Computed values

compound; space group; case; lab value; functional; remark; result
ZrPd2O6; P-31m; -; -; MACE-MPA-0+D3(BJ) (machine-learned potential); -; "C44 106.0 GPa; ν (Hill average) 0.333; longitudinal sound velocity v_l (polycrystalline) 6.746 km s⁻¹; v_t (polycrystal) 3.379 km s⁻¹; Θ_D (elastic) 498.0 K"
FeSbO4; I41md; +2.4% biaxial strain in the (001) plane; -; AM05+U; -; net magnetization 0.00 μB per atom
CuCoP2O7; C2; at 16 GPa; CuCoP2O7 (P1) at ambient pressure: volume 10.79 Å³/atom (293 K, diffraction); PBEsol; -; atomic volume 9.6 Å^3/atom
orthorhombic Ti₇In; Cmmm, #65; at 3 GPa; -; GAM; -; N(E) within ~0.2 eV of E_F 1.335 states/eV per atom
rhombohedral Sn₄SO₇; R3, #146; +4.5% shear strain between [0001] and [1-100]; -; HSE06; -; "calculated minimum direct band gap 1.690 eV; total energy per atom referenced to zero strain 6.737 meV atom⁻¹; shear stress σ_s 3.953 GPa"
rhombohedral CoRu₂Pd₃; R32, #155; -; -; SevenNet-0 (machine-learned potential); -; formation energy per atom 0.21 eV atom⁻¹
tetragonal RePd₅Ge; P4/mmm, #123; on the lattice of RePd5Si; -; r2SCAN; -; "⟨d_NN⟩ 2.552 Å; mean Ge-site bond distance (CN = 8) 2.472 Å"
HgCdS2; R3m; on the lattice of HgZnS2; -; PBEsol; -; calculated bandgap energy 0.27 eV
ScZnGaO4; R3m; -; -; PBEsol; -; calculated minimum direct band gap 2.350 eV
tetragonal Ti₆IrCo; I4/mmm, #139; -; -; GAM; -; "N(E) within ~0.2 eV of E_F 1.174 states/eV per atom; spin polarization near E_F -1.42 %; maximum local spin moment 1.152 μB"
Zn3HgSe4; Cm; -; -; SCAN0; -; calculated bandgap energy 2.33 eV
La3AuO6; P2/m; -; -; vdW-DF2; -; formation energy per atom -3.11 eV atom⁻¹
monoclinic NiSi; C2/m, #12; -; NiSi (Pnma): volume 12.15 Å³/atom (diffraction); PET-OMAD-S (machine-learned potential); -; atomic volume 11.8 Å^3/atom
hexagonal SrMg₅; P6/mmm, #191; -; -; LDA+U; -; atomic volume 26.3 Å^3/atom
monoclinic La₂SSe₂; C2/m, #12; -; -; PET-MAD-S 1.6 (machine-learned potential); -; K_0 36 GPa
tetragonal Cu₂In; I4/mmm, #139; -; -; MS-B86bl; doubtful: it includes the strain energy of another functional's geometry; ΔE relative to P63/mmc -34.91 meV atom⁻¹